Simulation summary

compound  symmetry  case  theory  remark  calculated bandgap [eV]  experiment
CsNaPdH2  I4mm  biaxially strained by +1.5% in the (001) plane  HSE12s  -  0.80  -
Mg2In3GaO8  R-3m  biaxially strained by -2.4% in the (11-20) plane  HSEsol+SOC  -  3.65  -
SrCO3  R3m  +0.75% uniaxial strain along [0001]  BEEF-vdW  -  4.54  -
VAu4  C2/m  -  BEEF-vdW  -  0.00  -
Zr3SeS5  R3  -0.5% biaxial strain in the (0001) plane  DD-RSH-CAM  -  1.79  -
ScInN2  P-4m2  +1.5% uniaxial strain along [001], other dimensions held  sX-LDA  -  1.79  -
tungsten dinitride  P-6m2  under biaxial strain of +2.4% in the (10-10) plane, other dimensions fixed  LDA  -  0.91  -
ZrAs2O6F2  P-3m1  at 8 GPa  r2SCAN0  -  6.84  -
Na2MgSiSe4  I-42m  -  HSEsol  -  3.04  -
Hf2ZrSnSe8  P3m1  +1.2% shear strain between [11-20] and [0001]  M08-SO  -  2.92  -
Mn2OSe  I-42d  -  HSE06  not the ground state  1.00  -
mercury oxide  P3_221  biaxially strained by +4.5% in the (11-20) plane  HSE12s  -  2.81  unstrained HgO (Pnma): band gap 2.2 eV (at an unstated temperature)
RuCuZn2  P4/mmm  -  HSE06  -  0.00  -
tungstic oxide  P2_1/c  -  BEEF-vdW  -  1.77  WO3 (phase not stated): band gap 2.7 eV (indirect, approximate)
CsAuSe  Cmcm  -  r2SCANh  -  2.61  -
MgZn4Se2Te3  I-4m2  +2.4% uniaxial strain along [001]  r2SCAN  -  1.63  -
Pb6SiO8  F-43m  -  DD-RSH-CAM  -  3.71  -
MgPb2SnSeS3  Pm  -  HSE06  -  0.53  -
Ca2Ag3La  P4/mmm  -  HSE06  -  0.00  -
Ni2Sn  Pmmn  -  HSE06  -  0.00  -
rhombohedral graphite (carbon)  R-3m  at a pressure of 1.5 GPa  GFN1-xTB (tight binding)  -  0.00  C (diamond) at ambient pressure: band gap 5.5 eV (indirect, CVD diamond, EELS)
Al4Sb3As  R-3m  at a pressure of 3 GPa  HSE06  -  0.00  -
LaInSe3  P2_1/m  -  HSE06  -  1.47  -
SrAcGaO4  I4mm  -  r2SCAN+D3(BJ)  -  3.91  -
phenacite-type trigermanium tetranitride  -  biaxially strained by -2% in the (10-10) plane  GW (G₀W₀@r2SCAN)  -  4.26  -
RbMg4P2As  P4/mmm  -  MS1  -  1.59  -
Ag2HgGeS4  I-42m  -  HSE06  -  1.26  -
Ni2GaZn  P63/mmc  -  SCAN  -  0.00  -
calcium indium oxide  Fd-3m  -  HSE06  -  3.56  CaIn2O4 (Pnma): band gap 3.2 eV (powder, approximate, RuO2-loaded photocatalyst)
Hf2SnS3Se3  P3m1  -  DD-RSH-CAM+SOC  -  0.83  -
Al7Sn3  C2/m  -  HSEsol  -  0.00  -
BeZn3S4  P-43m  -  HSE06  -  4.04  -